Calculated properties

formula  symmetry  case  method  remark  result  measured
hexagonal dicobalt germanide  P6_3/mmc  -  DFT (r2SCAN)  -  atomic volume 11.2 A^3/atom  -
ZrNbSe2Te2  P2/m  -  rVV10  -  heat of formation -0.80 eV per atom  -
WVS3Te  P3m1  -  rVV10  -  K_0 53 GPa  -
BaNiO3  P63mc  +1.5% uniaxial strain along [11-20]  optB88-vdW  doubtful  energy difference ΔE with respect to the unstrained lattice 1.353 meV/atom; uniaxial stress (tension positive) 2.147 GPa  -
MgAg2GeSe2Te2  C2  -  DFT (PBEsol)  -  elastic-constant Debye temperature T_D 173.8 K  -
RhW  Pmma  +1.2% equibiaxial strain in (010)  DFT (PBEsol)  without LO-TO splitting  highest optical phonon frequency at Γ 209 cm^-1  -
potassium dichloroiodate(I)  R-3m  -  DFT (PBEsol)  -  heat of formation -1.16 eV per atom  -
cobalt disilicide  P4/mmm  -  hybrid DFT (HSE06)  -  DOS within ~0.2 eV of E_F 0.228 states/eV per atom; spin polarisation of the electronic states near the Fermi level -36.68 %; maximum local spin moment 0.808 μB  -
CoCu2Br4  I-42m  -  hybrid DFT (HSE06)  -  maximum local spin moment 2.651 μB  -
InSn2Au  I-4m2  -  DFT (PBEsol)  -  atomic volume 23.3 A^3/atom  -
Zr5NbN6  P4/mmm  -  DFT (PBEsol)  -  heat of formation -1.80 eV per atom  -
NaLiBe2Sb2  P-3m1  +1.2% uniaxial strain along [11-20]  DFT (PBEsol)  -  atomic volume 19.5 A^3/atom  -
Bi2ZnCaBa  Cmc2_1  +0.5% equibiaxial strain in (001)  DFT (PBEsol)  -  frequency of the lowest Γ-point optical mode (negative values denote imaginary frequencies) 39.56 cm^-1  -
InScN2  P-4m2  -  RPA@r2SCAN  -  mixing energy relative to InN and ScN in the F-43m structure 4.931 meV/atom  -
Cs2NaKSe2  P4mm  -  SevenNet-l3i5 (machine-learned potential)  -  atomic volume 41.3 A^3/atom  -
trigonal elemental selenium  P3_121  +2% uniaxial deformation along [0001]  r2SCAN+D3(BJ)  -  frequency of the lowest Γ-point optical mode (negative values denote imaginary frequencies) 107.2 cm^-1; κ_l,avg (300 K) 2.500 W/m-K; κ_L (⊥ c, 300 K) 1.009 W/m-K; lattice thermal conductivity in the c direction at 300 K 5.482 W/m-K; average κ_L at 300 K (isotopically pure) 2.551 W/m-K  unstrained Se (P3121): thermal conductivity 2.04 W/(m K) (300 K); unstrained Se (P3221): thermal conductivity 4.52 W/(m K) (along c, 300 K, recommended value from a compilation of measurements); unstrained Se (gray, P3121): thermal conductivity 1.31 W/(m K) (in the basal plane, 300 K)